Simulation summary

Within PET-OMAD-S (machine-learned potential), Al3As2N (I-4m2) is found to have a single-crystal elastic constant C44 of 58.85 GPa, a VRH Poisson's ratio of 0.283, an estimated Vickers hardness (empirical correlation) of 7.019 GPa, a longitudinal acoustic velocity (polycrystalline average) of 6.339 km s⁻¹, a transverse acoustic velocity v_T in polycrystalline form of 3.489 km s⁻¹ and a Debye temperature from elastic constants of 443.9 K.

3R-copper scandium oxide was studied in DFT (PBEsol), where its single-crystal elastic constant C33 equals 396.6 GPa, its single-crystal elastic constant C44 equals 19.47 GPa, its VRH Poisson's ratio equals 0.357, its longitudinal acoustic velocity (polycrystalline average) equals 6.752 km s⁻¹, its transverse acoustic velocity v_T in polycrystalline form equals 3.180 km s⁻¹ and its Debye temperature from elastic constants equals 458.8 K.

Within DFT (PBEsol), C2SiZr (P3m1) is found to have an incompressibility of 165 GPa.

WC-type hafnium monosulfide (P-6m2) was studied in DFT (r2SCAN), where its average volume per atom equals 17.1 Å^3/atom.

Within Tersoff (force field), 3C-carborundum (F-43m) (at p = 5 GPa) (remark: without LO-TO splitting) is found to have an ω_max(Γ) of 1016 cm^-1. When SiC (3C (zinc blende), F-43m) at ambient pressure is measured, the highest zone-centre phonon is 797.5 cm⁻¹ (292 K, FTIR reflectance).

Within GW (G0W0 from PBE), CaMg2As2 (P-3m1) (+1.5% biaxial strain in the (0001) plane) is found to have a computed minimum direct band gap of 2.230 eV.

Within DFT (LDA), ordered AlP0.75As0.25 (R3m) is found to have a min. optical phonon freq. at Γ (imag. as negative) of 68.28 cm^-1.

Within MEAM (force field), rock-salt TiN (Fm-3m) (+1.6% uniaxial strain along [111]) is found to have an E(ε) − E(0) of 3.454 meV per atom and a uniaxial stress σ (positive in tension) of 7.237 GPa.

Within DFT (r2SCAN), ZrTi2C3 (P-3m1) is found to have a ΔE_f of -0.99 eV per atom.

Within PET-OMAD-S (machine-learned potential), the cadmium aluminum indium selenide CdAlInSe4 (I-4) is found to have an incompressibility of 32 GPa.

Within DFT (r2SCAN), intermetallic ScAu (R-3m) is found to have a mean density of states in a window of roughly ±0.4 eV centred on E_F of 0.673 states/eV per atom.

Within DFT (PBE), rock-salt zirconium(IV) carbide (Fm-3m) (at p = 6 GPa) (remark: without LO-TO splitting) is found to have an ω_max(Γ) of 441 cm^-1. Experimentally, ZrC (Fm-3m) at ambient pressure has a zone-centre TO phonon of 13 THz (zone-centre optical mode, TO and LO not distinguished).

antiperovskite Ca3NSb (-2% (111) biaxial strain) was studied in PBE+D4, where its computed minimum direct band gap equals 0.242 eV.

Within PBEsol+SOC, ordered AlAs0.5Sb0.5 (P-4m2) (ε_biax = +2% in the (001) plane, all other strains zero) is found to have a min. optical phonon freq. at Γ (imag. as negative) of 79.06 cm^-1.

Within DFT (PBEsol), calcium digermanide (I4/mmm) is found to have a mean density of states in a window of roughly ±0.2 eV centred on E_F of 0.489 states/eV per atom and a ⟨v_F⟩ of 5.915 10⁵ m/s.

Within BLYP+D3, Al2AsGaP2 (I-4m2) is found to have an average volume per atom of 22.2 Å^3/atom.